PET-OMat-S (machine-learned potential) run on yttrium aluminum silicide Y₂AlSi₂ (space group Immm), (001) biaxial strain, ε = +1.5% finished: E_strain = 4.736 meV per atom, mean in-plane stress σ_∥ (positive = tensile) = 2.461 GPa
PET-OMat-S (machine-learned potential) run on indium gallium aluminum arsenide InGaAlAs₃ (space group P6₃mc) finished: E_form = -0.32 eV atom⁻¹
PBE+D3(BJ) run on gold gallium bromide AuGaBr₄ (space group C2/m) finished: theoretical density = 5.656 g/cm3, lattice parameter along the a axis = 13.21 Å, lattice parameter b = 3.921 Å, c lattice constant = 7.244 Å, interaxial angle β in the conventional cell = 113.4 degrees, average of the 6 shortest interatomic distances from the Ga site = 2.635 Å
RPBE run on Ti3AlN (space group Pm-3m), +1.5% uniaxial strain along [110] finished: V/N = 14.4 Å^3/atom
PBEsol run on indium metaphosphate (space group Cc), (001) biaxial strain, ε = -1% finished: calculated E_g (direct) = 4.738 eV
PBE run on Ru-Rh-Co-Al compound Ru₃RhCo₂Al₆ (space group Cm), (001) biaxial strain, ε = -2.4% finished: E_strain = 20.30 meV per atom, mean in-plane stress σ_∥ (positive = tensile) = -10.86 GPa
r2SCAN run on Bi₂ScSbTe₆, atomically thin sheet (remark: doubtful) finished: EA = 4.60 eV
PBE run on Pb₄Ti₂Sb₂O₁₃ (space group Imm2) finished: lattice parameter along the a axis = 7.427 Å, lattice parameter b = 7.477 Å, c lattice constant = 10.59 Å, theoretical density = 7.769 g/cm3, mean nearest-neighbour distance = 2.061 Å, shortest Pb–neighbor distance in the first coordination shell = 2.311 Å
PBEsol run on calcite-type iron borate, under uniaxial strain of +1.6% in the [0001] direction (remark: not the ground state) finished: V/N = 9.0 Å^3/atom; vs measured: unstrained FeBO3 (R-3c): volume 8.95 Å³/atom (diffraction)
PW91 run on CsCl-type TiZn, atoms initially in the CsCl-type arrangement finished: E_form = -0.19 eV atom⁻¹
GW (G0W0@PBE) run on ScBN₂ (space group P3m1), pressure: 4 GPa finished: calculated band gap E_g = 2.80 eV
PET-OMAD-S+D3(BJ) (machine-learned potential) run on monoclinic indium monoselenide (space group C2/m) finished: softest optical mode frequency at q = 0 (negative if unstable) = 43.00 1/cm